When unstrained HgCu2GeS4 (I-42m) is measured, the volume is 19.84 Å³/atom (diffraction). stannite HgCu2GeS4 (space group I-42m) (+1% biaxial strain in the (100) plane) was studied in hybrid DFT (HSE06), where its mean atomic volume equals 20.3 A^3/atom.

Within DFT (r2SCAN), CuIn3 (space group Pm-3m) is found to have a mean atomic volume of 21.7 A^3/atom.

orthorhombic GaAlCuCo2Ti (space group Pmm2) (Pmm2 order with 50% unlike pairs) was studied in DFT (r2SCAN), where its mean atomic volume equals 12.4 A^3/atom.

trigonal SnAlTe3 (space group P-31m) was studied in r2SCAN+D3(BJ), where its mean atomic volume equals 32.2 A^3/atom.

Within hybrid DFT (HSE06), tetragonal InNi3Y2Ge4 (space group P-4m2) is found to have a mean atomic volume of 17.1 A^3/atom.

rhombohedral SiCl3 (space group R-3) (at 0.5 GPa) was studied in PET-OMat-S+D3(BJ) (machine-learned potential), where its mean atomic volume equals 27.7 A^3/atom.

Within hybrid DFT (HSE06), tetragonal Pt9MnZr2 (space group P4/mmm) is found to have a mean atomic volume of 15.8 A^3/atom.

Within r2SCAN+D3(BJ), tetragonal Ga5H9 (space group I4mm) is found to have a mean atomic volume of 16.0 A^3/atom.

Within DFT (r2SCAN), monoclinic SnBa2Te3 (space group C2/c) (-1.5% biaxial strain in the (001) plane) is found to have a mean atomic volume of 40.3 A^3/atom.

Within SevenNet-0 (machine-learned potential), tetragonal SnInNiPd (space group P4mm) is found to have a mean atomic volume of 18.3 A^3/atom.

orthorhombic Cu2AgAsS4 (space group Pmn2_1) was studied in DFT-PBEsol, where its mean atomic volume equals 19.1 A^3/atom.

Experiment gives CoVSi (Pnma) a volume of 12.23 Å³/atom (293 K, diffraction). orthorhombic CoVSi (space group Pnma) was studied in DFT-PBEsol, where its mean atomic volume equals 11.7 A^3/atom.

Within DFT (r2SCAN), cubic PbMgK2I6 (space group Fm-3m) is found to have a mean atomic volume of 44.5 A^3/atom.

Within PBEsol+D3(BJ), AgCuBi (space group I4/mmm) is found to have a mean atomic volume of 18.6 A^3/atom.

monoclinic W5Ta2Al (space group Pm) was studied in MACE-MPA-0 (machine-learned potential), where its mean atomic volume equals 16.3 A^3/atom.

PtNb2Te6 (space group C2/m) (at 2 GPa) was studied in rev-vdW-DF2, where its mean atomic volume equals 25.5 A^3/atom.

Within DFT-PBEsol, B20 chromium monogermanide (space group P2_13) (-1.5% uniaxial strain along [111]) is found to have a mean atomic volume of 12.9 A^3/atom.

Measurements on Al2O3 (C2/m) find a volume of 9.37 Å³/atom (diffraction). Within DFT-PBEsol, theta-aluminum(III) oxide is found to have a mean atomic volume of 9.4 A^3/atom.

In the lab, W (Im-3m) shows a volume of 15.85 Å³/atom (298 K, diffraction). Within DFT (LDA), face-centered cubic wolfram is found to have a mean atomic volume of 15.6 A^3/atom.

orthorhombic CoTi4 (space group Ibam) was studied in MACE-MPA-0 (machine-learned potential), where its mean atomic volume equals 15.4 A^3/atom.

Within DFT-PBEsol, Ba2CuP2 (space group Cmc21) is found to have a mean atomic volume of 28.3 A^3/atom.

tetragonal PtCo2Mo (space group I4/mmm) (at 10 GPa) was studied in PET-OMat-S (machine-learned potential), where its mean atomic volume equals 12.5 A^3/atom.

Ta4Os2NiPdSn4 (space group I-4) was studied in DFT (r2SCAN), where its mean atomic volume equals 19.4 A^3/atom.

Within DFT-PBEsol, orthorhombic Bi4Ti4Cd3Mg (space group Amm2) is found to have a mean atomic volume of 22.2 A^3/atom.